DFT-LDA gives SnSi7 in Pm a Hill-averaged shear modulus GH of 56.95 GPa and a VRH Young's modulus of 140.3 GPa.
MACE-MPA-0 (machine-learned potential) predicts that HgBa2CoO4 in P4/mmm has a Hill-averaged shear modulus GH of 22.09 GPa, a VRH Young's modulus of 58.78 GPa, an elastic stiffness constant C11 of 108.7 GPa, an elastic stiffness constant C12 of 47.58 GPa, an elastic stiffness constant C13 of 42.39 GPa and an elastic stiffness constant C33 of 61.70 GPa.
PET-OMat-S (machine-learned potential) predicts that hexagonal tantalum monocarbide in P6_3/mmc has a Hill-averaged shear modulus GH of 69.40 GPa, a VRH Young's modulus of 190.0 GPa and an E − E_rocksalt of 176.9 meV atom⁻¹. When TaC (B1, Fm-3m) is measured, the shear modulus is 220 GPa (300 K). When TaC (Fm-3m) is measured, the Young's modulus is 550 GPa.
PET-OMAD-S (machine-learned potential) gives trigonal ZrNbN2 in P3m1 a Hill-averaged shear modulus GH of 128.5 GPa, a VRH Young's modulus of 330.8 GPa, an elastic stiffness constant C11 of 421.1 GPa, an elastic stiffness constant C12 of 148.4 GPa, an elastic stiffness constant C13 of 209.5 GPa and an elastic stiffness constant C33 of 360.5 GPa.
GGA-PBE predicts that rocksalt cesium chloride in Fm-3m has a Hill-averaged shear modulus GH of 6.16 GPa, a VRH Young's modulus of 15.85 GPa, an elastic stiffness constant C11 of 27.41 GPa, an elastic stiffness constant C12 of 4.93 GPa and an elastic stiffness constant C44 of 4.02 GPa. Experimentally, CsCl (Pm-3m) has a shear modulus of 10.1 GPa. Experimentally, CsCl (cubic, Pm-3m) has a Young's modulus of 25 GPa (polycrystal, 293 K).
PET-OMat-S (machine-learned potential) predicts that monoclinic Mn6PtNi5 in P2/m has a Hill-averaged shear modulus GH of 45.15 GPa and a VRH Young's modulus of 124.6 GPa.
PET-OMAD-S (machine-learned potential) gives PdAu4Cu3Sn4 in C2/m a Hill-averaged shear modulus GH of 27.28 GPa, a VRH Young's modulus of 75.48 GPa, a Poisson's ratio νH in the Hill approximation of 0.383, a speed of sound (longitudinal, polycrystalline) of 3.456 km/s, a polycrystalline transverse sound velocity of 1.503 km/s and a Debye temperature derived from elastic moduli of 193.3 K.
r²SCAN predicts that half-Heusler yttrium palladium bismuthide has a Hill-averaged shear modulus GH of 41.51 GPa, a VRH Young's modulus of 107.2 GPa, an elastic stiffness constant C11 of 137.4 GPa, an elastic stiffness constant C12 of 59.92 GPa, an elastic stiffness constant C44 of 43.46 GPa and a Poisson's ratio νH in the Hill approximation of 0.292.
GFN1-xTB (tight binding) predicts that orthorhombic SnSi2 in Imma (fixed GeSi2 cell) has a Hill-averaged shear modulus GH of 21.03 GPa and a VRH Young's modulus of 59.55 GPa.
PBE+D3(BJ) gives rhombohedral magnesium silicon nitride in R3m (fixed MgGeN2 cell) a Hill-averaged shear modulus GH of 63.83 GPa, a VRH Young's modulus of 154.6 GPa, an elastic stiffness constant C11 of 187.9 GPa, an elastic stiffness constant C12 of 62.10 GPa and an elastic stiffness constant C13 of 16.80 GPa. In the lab, unstrained MgSiN2 (Pna21) shows a shear modulus of 113 GPa (powder) and a Young's modulus of 281 GPa (powder).
MACE-MPA-0 (machine-learned potential) predicts that rhombohedral Co2NiAg in R3m has a Hill-averaged shear modulus GH of 65.50 GPa, a VRH Young's modulus of 172.1 GPa, an elastic stiffness constant C11 of 281.5 GPa, an elastic stiffness constant C12 of 126.2 GPa, an elastic stiffness constant C13 of 77.28 GPa and an elastic stiffness constant C33 of 266.1 GPa.
PET-MAD-S 1.6+D3(BJ) (machine-learned potential) predicts that Mo4S6SeTe in Pm has a Hill-averaged shear modulus GH of 37.58 GPa, a VRH Young's modulus of 91.50 GPa and a Poisson's ratio νH in the Hill approximation of 0.217.
PET-MAD-S 1.6 (machine-learned potential) predicts that tetragonal ordered NaAgSe0.5Te0.5 in P4mm has a Hill-averaged shear modulus GH of 14.62 GPa, a VRH Young's modulus of 38.46 GPa, an elastic stiffness constant C11 of 63.74 GPa, an elastic stiffness constant C12 of 13.31 GPa, an elastic stiffness constant C13 of 25.74 GPa and an elastic stiffness constant C33 of 55.86 GPa.
GGA-PBEsol predicts that In3GaSb4 in Pmm2 has a Hill-averaged shear modulus GH of 21.63 GPa, a VRH Young's modulus of 55.86 GPa, a Poisson's ratio νH in the Hill approximation of 0.291, an empirical Vickers hardness estimate of 3.267 GPa, a speed of sound (longitudinal, polycrystalline) of 3.602 km/s and a polycrystalline transverse sound velocity of 1.956 km/s.
MACE-MPA-0 (machine-learned potential) gives orthorhombic RbScOSe in Pmm2 (remark: doubtful: it relaxed to a cell whose proportions differ from the given one's by over 8%) a Hill-averaged shear modulus GH of 8.96 GPa, a VRH Young's modulus of 24.93 GPa, a Poisson's ratio νH in the Hill approximation of 0.391, a speed of sound (longitudinal, polycrystalline) of 3.826 km/s, a polycrystalline transverse sound velocity of 1.618 km/s and a Debye temperature derived from elastic moduli of 180.8 K.
SevenNet-l3i5 (machine-learned potential) gives trigonal ordered Hg0.5Zn0.5S in P3m1 a Hill-averaged shear modulus GH of 18.78 GPa, a VRH Young's modulus of 50.74 GPa, an elastic stiffness constant C11 of 77.39 GPa, an elastic stiffness constant C12 of 45.64 GPa, an elastic stiffness constant C13 of 39.26 GPa and an elastic stiffness constant C33 of 109.8 GPa.
CHGNet 0.3.0 (machine-learned potential) gives antifluorite Rb2O in Fm-3m a Hill-averaged shear modulus GH of 2.70 GPa, a VRH Young's modulus of 7.98 GPa, an elastic stiffness constant C11 of 67.75 GPa, an elastic stiffness constant C12 of 45.79 GPa, an elastic stiffness constant C44 of 0.46 GPa and a Poisson's ratio νH in the Hill approximation of 0.475.
MACE-MPA-0 (machine-learned potential) gives GaVO4 in Cmmm a Hill-averaged shear modulus GH of 82.09 GPa and a VRH Young's modulus of 212.8 GPa.
MACE-MPA-0 (machine-learned potential) gives double perovskite Ba2ScNbO6 in Fm-3m a Hill-averaged shear modulus GH of 86.11 GPa, a VRH Young's modulus of 215.6 GPa, a Poisson's ratio νH in the Hill approximation of 0.252, a speed of sound (longitudinal, polycrystalline) of 6.663 km/s, a polycrystalline transverse sound velocity of 3.837 km/s and a Debye temperature derived from elastic moduli of 521.0 K.
r²SCAN+D3(BJ) predicts that wurtzite cuprous bromide has a Hill-averaged shear modulus GH of 10.68 GPa, a VRH Young's modulus of 30.00 GPa, an elastic stiffness constant C11 of 65.18 GPa, an elastic stiffness constant C12 of 46.90 GPa and an elastic stiffness constant C13 of 41.49 GPa.
PET-OMat-S+D3(BJ) (machine-learned potential) predicts that trigonal ordered GaTe0.75Se0.25 in P3m1 has a Hill-averaged shear modulus GH of 15.18 GPa, a VRH Young's modulus of 37.59 GPa, an elastic stiffness constant C11 of 75.30 GPa, an elastic stiffness constant C12 of 20.91 GPa, an elastic stiffness constant C13 of 11.70 GPa and an elastic stiffness constant C33 of 20.84 GPa.
rigid-ion Morse (force field) predicts that tetragonal Sr3MgO4 in P4/mmm has a Hill-averaged shear modulus GH of 45.71 GPa, a VRH Young's modulus of 115.8 GPa, an elastic stiffness constant C11 of 134.9 GPa, an elastic stiffness constant C12 of 70.94 GPa, an elastic stiffness constant C13 of 35.87 GPa and an elastic stiffness constant C33 of 190.6 GPa.
vdW-DF-cx gives Sn2SSe in R-3m a Hill-averaged shear modulus GH of 31.22 GPa, a VRH Young's modulus of 78.59 GPa, an elastic stiffness constant C11 of 95.37 GPa, an elastic stiffness constant C12 of 26.85 GPa, an elastic stiffness constant C13 of 41.93 GPa and an elastic stiffness constant C33 of 76.78 GPa.
GGA-PBE gives tetragonal ordered Mg0.5Zn0.5Se in P4/mmm a Hill-averaged shear modulus GH of 36.28 GPa, a VRH Young's modulus of 91.68 GPa, an elastic stiffness constant C11 of 113.1 GPa, an elastic stiffness constant C12 of 38.08 GPa, an elastic stiffness constant C13 of 42.16 GPa and an elastic stiffness constant C33 of 110.7 GPa.
MACE-MPA-0+D3(BJ) (machine-learned potential) predicts that trigonal LaAsIn2O6 in P-3m1 has a Hill-averaged shear modulus GH of 41.47 GPa, a VRH Young's modulus of 111.5 GPa, an elastic stiffness constant C11 of 183.3 GPa, an elastic stiffness constant C12 of 114.3 GPa, an elastic stiffness constant C13 of 85.70 GPa and an elastic stiffness constant C33 of 149.0 GPa.
rev-vdW-DF2 predicts that C in Fd-3m has a Hill-averaged shear modulus GH of 517.2 GPa, a VRH Young's modulus of 1113 GPa, an energy relative to the R-3m (form 1) phase of 35.73 meV atom⁻¹, a Poisson's ratio νH in the Hill approximation of 0.076 and an empirical Vickers hardness estimate of 78.10 GPa. Experiment gives it a shear modulus of 520 GPa (diamond), a Young's modulus of 1000 GPa (diamond, 298 K), a Poisson's ratio of 0.0691 (diamond, single crystal, average over directions) and a Vickers hardness of 100 GPa (diamond, nominal value).
GGA-PBEsol gives tetragonal ordered AlP0.5As0.5 in P-4m2 a Hill-averaged shear modulus GH of 42.51 GPa, a VRH Young's modulus of 108.2 GPa, an elastic stiffness constant C11 of 144.8 GPa, an elastic stiffness constant C12 of 33.53 GPa and an elastic stiffness constant C13 of 60.15 GPa.
PET-OMat-S (machine-learned potential) predicts that tetragonal Mn6PbGe in P4/mmm (remark: not the ground state) has a Hill-averaged shear modulus GH of 60.69 GPa, a VRH Young's modulus of 150.9 GPa, an elastic stiffness constant C11 of 198.9 GPa, an elastic stiffness constant C12 of 7.65 GPa, an elastic stiffness constant C13 of 81.50 GPa and an elastic stiffness constant C33 of 143.3 GPa.
DFT-LDA gives trigonal ScYAlN3 in P3m1 a Hill-averaged shear modulus GH of 130.7 GPa, a VRH Young's modulus of 326.0 GPa, an elastic stiffness constant C11 of 390.5 GPa, an elastic stiffness constant C12 of 138.5 GPa and an elastic stiffness constant C13 of 107.6 GPa.
GGA-PBEsol predicts that monoclinic GeZrO4 in Pc has a Hill-averaged shear modulus GH of 86.82 GPa, a VRH Young's modulus of 228.4 GPa, a Poisson's ratio νH in the Hill approximation of 0.315, a speed of sound (longitudinal, polycrystalline) of 7.336 km/s and a polycrystalline transverse sound velocity of 3.809 km/s.
GFN1-xTB (tight binding) gives trigonal In6P5As in P3m1 a Hill-averaged shear modulus GH of 23.06 GPa, a VRH Young's modulus of 61.88 GPa, an elastic stiffness constant C11 of 97.50 GPa, an elastic stiffness constant C12 of 51.31 GPa, an elastic stiffness constant C13 of 42.28 GPa and an elastic stiffness constant C33 of 120.6 GPa.
GGA-PBEsol gives Zn2STe in R3m a Hill-averaged shear modulus GH of 27.24 GPa, a VRH Young's modulus of 70.97 GPa, an elastic stiffness constant C11 of 101.1 GPa, an elastic stiffness constant C12 of 39.29 GPa and an elastic stiffness constant C13 of 35.74 GPa.